According to DFT (r2SCAN), Ta3Cu (Pm-3m) has a volumetric mass density of 15.15 g/cc, an average distance from each atom to its closest neighbor of 2.864 angstrom, an a-axis lattice constant of 4.050 angstrom and an average distance from the Ta site to its 12 nearest neighbors of 2.864 angstrom.
At the SevenNet-0 (machine-learned potential) level, Al2YScO6 (R3) shows a bulk modulus B0 of 173 GPa.
At the DFT (PBEsol) level, MnBaPSb (I4/mmm) (remark: doubtful) shows a DOS near EF (about ±0.2 eV) of 0.396 states/eV per atom.
At the DFT (PBEsol) level, a two-dimensional crystal of GeIn2Te4 (-0.75% in-plane biaxial strain) shows a DOS near EF (about ±0.2 eV) of 0.238 states/eV per atom, an energy relative to the unstrained structure of 0.819 meV/atom and an avg. in-plane σ2D (tension > 0) of -0.853 N/m.
According to DFT (PBE), rock-salt GaN (Fm-3m) (remark: doubtful: it includes the strain energy of another functional's geometry) has a ΔEf of 0.0 eV per atom. Measurements on GaN (P63mc) find a formation enthalpy of -160 kJ/mol.
At the PBE+D3(BJ) level, CdSnO2 (P4mm) (lattice fixed to that of SnZnO2) shows a calculated E_gap of 0.4 eV.
According to DFT (PBE), Ti2ZnMnO6 (R3) has a ΔEf of -2.4 eV per atom.
At the r2SCAN+D3(BJ) level, AlGaP2 (R3m) (biaxial ε∥ = -3%, (0001) plane) (remark: without LO-TO splitting) shows a top zone-centre optical mode of 489 cm-1.
According to DFT (PBE), AlCu (Pm-3m) has an average volume per atom of 13 Å³/atom. Experimentally, AlCu (C2/m) has a volume of 14.03 Å³/atom (diffraction).
At the SevenNet-0 (machine-learned potential) level, Cs2CuAsF6 (P4/mmm) shows a second-order elastic constant C44 of 14.04 GPa, a Poisson's ratio from the Hill-averaged bulk and shear moduli of 0.301, a polycrystalline longitudinal sound velocity of 3.453 km/s, a speed of sound (shear waves, polycrystal) of 1.843 km/s and a Debye temperature (elastic) of 229.3 K.
At the optB88-vdW level, Sn2S2TeSe (P3m1) shows a ΔEf of -0.3 eV per atom.
According to PET-OMat-S (machine-learned potential), SnNb3Zr3Sb (R3) has a second-order elastic constant C44 of 38.53 GPa, a Poisson's ratio from the Hill-averaged bulk and shear moduli of 0.389, a polycrystalline longitudinal sound velocity of 4.297 km/s, a speed of sound (shear waves, polycrystal) of 1.833 km/s and a Debye temperature (elastic) of 225.1 K.
According to PET-OMat-S+D3(BJ) (machine-learned potential), ZnMgCl4 (P2/m) has a G_Hill of 13.88 GPa, an aggregate Young's modulus Y (VRH) of 35.36 GPa and a Poisson's ratio from the Hill-averaged bulk and shear moduli of 0.274.
At the hybrid DFT (HSE06) level, a two-dimensional crystal of GeBi2Te4 (+1% in-plane biaxial strain) (remark: doubtful: the step to a band edge, which was taken from another method's bands, may not hold here) shows an ionization potential (IP) of 5.0 eV.
At the revTPSS level, Na2HCl (R-3m) shows a ΔEf of -1.0 eV per atom.
According to DFT (PBEsol), InCu2ScO4 (C2/m) (biaxially strained by +3.6% in the (100) plane, cell otherwise fixed) has a mean in-plane stress σ∥ (positive = tensile) of 8.173 GPa.